{"compound": "TaPt2", "space_group": "I4/mmm", "method": "r2SCAN", "average volume per atom [A^3/atom]": 16, "lab value": "TaPt2 (Cmcm): volume = 15.90 Å³/atom (diffraction)"}